DFT results

At the BLYP+D3(BJ) level, Bi3Se4Br (space group C2/m) (-0.8% uniaxial strain along [010]) shows a calculated band gap of 1.09 eV. At the HSE06@PBE level, a sheet of SnZnS2 shows a calculated band gap of 2.43 eV. Experimentally, SiO2 (hexagonal, P3121) has a band gap of 8.9 eV (direct). At the HSE06 hybrid DFT level, SiO2 (space group Fd-3m) shows a calculated band gap of 7.11 eV. At the WC level, SiSbCl (space group P3m1, no. 156) shows a calculated band gap of 0.00 eV. In experiments on unstrained MgGeO3 (Pbca), the optical gap is 5.68 eV (polycrystal, 295 K, diffuse reflectance). According to HSE06@PBE, perovskite MgGeO3 (space group Pnma) (-1.5% uniaxial strain along [001]) has a calculated band gap of 4.78 eV. According to PBE0, TiSi2GeO8 (space group P-1, no. 2) has a calculated band gap of 4.27 eV. At the RPBE level, MgZnTe2 (space group P3m1) (+3% biaxial strain in the (11-20) plane) shows a calculated band gap of 1.03 eV. According to HSE06@PBE, K2NaCl3 (space group P-3m1) (-0.75% biaxial strain in the (0001) plane) has a calculated band gap of 6.49 eV. At the SCAN level, ZnHgSSe (space group Pmm2, no. 25) ((001) in-plane biaxial strain of -3%) shows a calculated band gap of 0.34 eV. According to GW (G₀W₀@PBE), HfSnS2Se2 (space group C2, no. 5) has a calculated band gap of 2.09 eV. According to DFT (PBE), ZrSiC2 (space group P3m1, no. 156) (ordered P3m1 structure with 12% unlike-atom pairs) has a calculated band gap of 0.62 eV. At the HSE06 hybrid DFT level, Sc2AlN3 (space group Immm, no. 71) shows a calculated band gap of 1.54 eV. Experiment gives PbS0.5Se0.5 (alloy, Fm-3m) a band gap of 0.33 eV (300 K). At the PBEsol0 level, Pb2SSe (space group P-1) (P-1 order) shows a calculated band gap of 1.15 eV. According to HSE06 hybrid DFT, Hg3S2Se (space group P3m1, no. 156) has a calculated band gap of 0.00 eV. At the PBE+D3(BJ) level, Cu3TeS3Cl (space group R3m, no. 160) ((0001) in-plane biaxial strain of +1.6%) shows a calculated band gap of 0.53 eV. At the r2SCAN+rVV10 level, In3Ga3N4Sb2 (space group Cm) shows a calculated band gap of 0.00 eV.